Compound & Symmetry & System & measured & Method & Remark & Volume [Å³ per atom] \\
\hline
Ge4Sb2Se7 & R-3m, rhombohedral & - & - & rev-vdW-DF2 & - & 24.3 \\
K5PdAgO2 & P4/mmm & +1% uniaxial strain along [001] & - & r2SCAN & - & 29.2 \\
GeSi6C & R3m & - & - & PBEsol & - & 18.0 \\
Ti2NbCu6Al3 & P4/mmm, tetragonal & -1% biaxial strain parallel to (001) & - & HSE06 & - & 13.8 \\
CoNi2Al3 & P-3m1, trigonal & - & - & PBEsol & - & 11.6 \\
Cs2CrF4 & I4/mmm, tetragonal & - & - & HSEsol & not the ground state & 19.2 \\
Pb2NbIrO6 & Fm-3m, cubic & - & - & PBEsol & - & 12.7 \\
LiNbFeSn & F-43m, cubic & - & - & HSE06 & - & 14.0 \\
CrNi6Pb & P4/mmm, tetragonal & - & - & MS0 & doubtful & 12.1 \\
Rb6O2ClBr & Cmmm, orthorhombic & - & - & r2SCAN & - & 32.0 \\
Rb2TeCl4Br2 & I4/mmm, tetragonal & - & - & r2SCAN & - & 32.1 \\
SnCdTeSe & P4/mmm & - & - & OFR2 & - & 26.7 \\
C2H7ClN4O5 & P21/c, monoclinic & at 4 GPa & - & HSE06+D3(BJ) & - & 8.2 \\
Ba2CoNiN2 & Pmmm, orthorhombic & - & - & HSE06 & doubtful & 19.2 \\
Zr4TiTaN6 & Amm2, orthorhombic & -1% biaxial strain parallel to (100) & - & PBEsol & - & 11.0 \\
Li4IrAuIn2 & P-6m2, hexagonal & - & - & PET-MAD-S 1.6 (machine-learned potential) & - & 18.0 \\
CdZn3Se2Te2 & R3m & - & - & SevenNet-0 (machine-learned potential) & - & 22.8 \\
Hf2Ir2Zn & P4/mbm, tetragonal & - & - & PBEsol & - & 17.6 \\
ZrSi3C4 & Amm2, orthorhombic & - & - & sX-LDA & - & 11.6 \\
Nb5WMo4 & P4/mmm & - & - & PET-OMat-S (machine-learned potential) & - & 17.0 \\
beta-acetonitrile (C2H3N) & - & - & volume 10.74 Å³/atom (206 K, diffraction) & r²SCAN+D4 & - & 9.6 \\
Cr2MoVN4 & P-6m2 & -0.75% biaxial strain in the (0001) plane & - & r2SCAN & - & 8.6 \\
RaAgSF & P4/nmm, tetragonal & uniaxial [001] strain of -1.5% & - & HSE06 & - & 22.4 \\
Mo2VSe4Te2 & P3m1, trigonal & - & - & rev-vdW-DF2 & - & 22.5 \\
AuGaSe2 & R-3m, rhombohedral & - & - & PBEsol & - & 23.3 \\
ZrNH & P42/mmc & - & - & PBEsol & - & 10.3 \\
Y2Bi4O9 & C2/m & - & - & MACE-MPA-0 (machine-learned potential) & - & 16.3 \\
beta-O & R-3m, rhombohedral & +1% biaxial strain parallel to (0001) & - & LDA & - & 14.6 \\
Ag3Cu4 & I4/mmm, tetragonal & - & - & PBEsol & - & 13.6 \\
Bi4In4Se8TeS3 & Pm, monoclinic & - & - & rev-vdW-DF2 & - & 27.4 \\
YCu4Ga & Cmmm, orthorhombic & - & - & r2SCAN & - & 15.0 \\
Ba2Si3O8 & P21, monoclinic & +1.5% biaxial strain parallel to (001) & unstrained Ba2Si3O8 (P21): volume 15.67 Å³/atom (diffraction) & PET-OMAD-S (machine-learned potential) & - & 15.9 \\